Computed values

- TiMoN2 in P63/mmc, (11-20) surface, 5.7 Å film: DFT (PBE) mean nearest-neighbour (NN) spacing 2.002 Å, slab thickness between the outermost nuclei 4.155 Å, minimum distance between any two atoms 1.951 Å
- chalcopyrite CGSe, substitutional germanium on the gallium site, substituted fraction x = 1/8: r2SCAN meta-GGA (remark: doubtful: it includes the strain energy of another functional's geometry) substitutional energy 1.83 eV
- orthorhombic AlNbO4 (aluminum orthoniobate) in Pbcn, orthorhombic, (010) surface plane, 5.6 Å thick film: DFT (PBEsol) E_vac − E_VBM 7.45 eV
- orthorhombic ordered InP0.25As0.75 in Amm2, orthorhombic: PW91 heat of formation -0.25 eV/atom
- rhombohedral Si2CGe in R3m, rhombohedral, substitutional phosphorus on the germanium site, 14.3% P-doped: DFT (PBE) density of states within about 0.4 eV of the Fermi energy 0.172 states/eV per atom
- rutile osmium(IV) oxide: DFT (PBEsol) volume 10.6 A^3/atom; vs experimental value: volume = 10.75 Å³/atom (diffraction)
- CsI3 in Pnma, (001) surface, 15.7 Å film: HSE06 hybrid DFT E_vac − E_CBM 3.96 eV
- CuPt-ordered In0.5Ga0.5Sb in R3m, rhombohedral, substitutional cadmium on the indium site, substituted fraction x = 1/7: PET-OMat-S (machine-learned potential) substitutional energy 0.35 eV
- InGa3Se3S in P3m1: PBE+D3(BJ) heat of formation -0.56 eV/atom
- Mg2Zn3O5 in Imm2, N substituting for O (site 3 of 3), 10% N: DFT (PBEsol) calculated energy separation between the highest filled and lowest empty states 0.000 eV
- trigonal MoTiS3Te in P3m1, trigonal, substitutional antimony on the sulfur site (site 1 of 3), 16.7% Sb-doped: PBE+D3(BJ) (remark: doubtful) density of states within about 0.4 eV of the Fermi energy 0.660 states/eV per atom, spin polarisation of the electronic states near the Fermi level 7.52 %
- HfTiSe2Te2 in P2/m: r2SCAN+rVV10 (remark: doubtful: it includes the strain energy of another functional's geometry) heat of formation -1.14 eV/atom
- trigonal NiGa2S4 (nickel thiogallate) in P-3m1, trigonal, isolated sheet, thickness of 2 layers: PBE+D3(BJ) (remark: not the ground state) E_vac − E_CBM 4.28 eV
- (11-20) rhombohedral GaBAs2 surface in R3m, rhombohedral, 3.7 Å thick film: RPBE E_vac − E_CBM 3.96 eV
- rhombohedral SnCdSSe in R3m, rhombohedral, isolated sheet, thickness of 4 layers: rev-vdW-DF2 mean nearest-neighbour (NN) spacing 2.620 Å, vertical height h between the lowest and highest atoms 28.72 Å, avg. interlayer spacing 7.914 Å
- C16 Zr2Ni, neutral vacancy on the nickel sublattice, 24 atoms per supercell: r2SCAN meta-GGA density of states within about 0.4 eV of the Fermi energy 1.095 states/eV per atom
- hexagonal Ni6PGa2 in P-62m, hexagonal: PET-OMat-S (machine-learned potential) volume 11.7 A^3/atom
- Ga4B2P5Sb in P3m1, Hg substituting for Ga (site 2 of 4), 1 in 16: DFT (PBE) length of lattice vector a 3.743 Å, c 18.87 Å, mean distance between the dopant and its 4 nearest neighbours 2.453 Å, relative variation of the volume per atom 1.035 %
- trigonal Co3ZnSi5 in P3m1, trigonal, neutral cobalt-on-zinc antisite defect, 36-site supercell, all Δμ = 0 relative to the elemental phases: DFT (PBE) formation energy -0.12 eV
- monoclinic Hf3SSe3Te2 in Cm, monoclinic: r2SCAN+D3(BJ) length of lattice vector a 14.47 Å, length of lattice vector b 3.800 Å, c 9.128 Å, density 7.329 g/cc, mean nearest-neighbour (NN) spacing 2.664 Å, lattice angle β of the conventional cell 106.9 degrees
- (001) MoSi2-type Au2Al surface, 17.4 Å thick film: PW91 WF 4.60 eV
- ZrNCl in R-3m, Se substituting for Cl, 1 in 8: DFT-LDA (remark: doubtful: it includes the strain energy of another functional's geometry) substitutional energy 3.10 eV
- rhombohedral Li16TaNbP8O in R3, rhombohedral: DFT (PBEsol) electron band mass 0.61 m0
- monoclinic In2GaAl2Sb5 in Cm, monoclinic: DFT (PBE) ΔH_mix relative to In3Al2Sb5 (Imm2) and Ga3Al2Sb5 (Imm2) 3.093 meV/atom